formula & space group & case & experiment & functional & remark & result \\
\hline
CaO2 & Pna2_1, no. 33 & - & CaO2 (CaC2 type, I4/mmm): formation enthalpy -157.5 kcal/mol (298 K) & DFT-PBEsol & - & E_form -2.09 eV atom⁻¹ \\
Br4ClInTl2 & I4mm, no. 107 & - & - & hybrid DFT (HSE06) & doubtful: it relaxed to a cell whose proportions differ from the given one's by over 8% & average volume per atom 40.7 Å^3/atom \\
Ca2MgO6Rh & R-3, no. 148 & (0001) in-plane biaxial strain of -3.6%, no out-of-plane cell relaxation & - & DFT-PBEsol & not the ground state; doubtful & strain energy E_s 37.69 meV atom⁻¹; ⟨σ_∥⟩ (tension positive) -15.86 GPa \\
F6H8N2Ti & P-3m1, no. 164 & at p = 3 GPa & F6H8N2Ti (P-3m1) at ambient pressure: volume 8.39 Å³/atom (diffraction) & DFT (LDA) & - & average volume per atom 7.0 Å^3/atom \\
CoIn5Y & P4/mmm, no. 123 & - & - & TM & - & near-Fermi-level density of states (DOS, window half-width ≈ 0.2 eV) 0.355 states/eV per atom \\
AlLiO6Zr2 & Pmm2, no. 25 & - & - & SevenNet-l3i5 (machine-learned potential) & - & average volume per atom 13.3 Å^3/atom \\
Hf2ZrVMn2Si4 & Cm & +1.6% uniaxial strain along [010] & - & HISS+SOC & - & near-Fermi-level density of states (DOS, window half-width ≈ 0.2 eV) 0.338 states/eV per atom \\
Ca2CrO4 & I4/mmm, no. 139 & - & - & PBEsol+SOC & - & net magnetic moment μ 0.27 μB per atom \\
Pt2Se3TaTe3 & Cm, no. 8 & at p = 4 GPa & - & rVV10 & - & average volume per atom 23.7 Å^3/atom \\
C4H7I2NSe2 & Cc, no. 9 & - & - & DFT-PBEsol & - & average volume per atom 15.6 Å^3/atom \\
Co2CuAl4 & C2/m & - & - & rev-vdW-DF2 & - & near-Fermi-level density of states (DOS, window half-width ≈ 0.2 eV) 0.708 states/eV per atom; spin polarization near E_F -37.29 %; largest on-site spin moment 0.599 μ_B \\
CaCu2LaSi4 & Amm2, no. 38 & - & - & PET-OMat-S (machine-learned potential) & without LO-TO splitting & highest Γ-point phonon frequency 395 cm^-1 \\
K2NaP & P6_3/mmc, no. 194 & - & - & DFT (r2SCAN) & - & harmonic average of the effective mass of holes over crystal directions 1.061 m_e; Hill shear modulus 12.70 GPa; Hill-averaged Young's modulus 31.40 GPa; C11 41.13 GPa; C12 12.63 GPa \\
C14H14N4S6 & P-1, no. 2 & - & - & rVV10 & - & E_form -0.07 eV atom⁻¹ \\
Fe2La2O3S2 & I4/mmm, no. 139 & +2.4% [110] uniaxial strain & - & DFT-PBEsol & - & net magnetic moment μ 0.86 μB per atom \\
Ca3HfTiO7 & I4mm & at 8 GPa & - & hybrid DFT (HSE06) & - & theoretical energy band gap 3.36 eV \\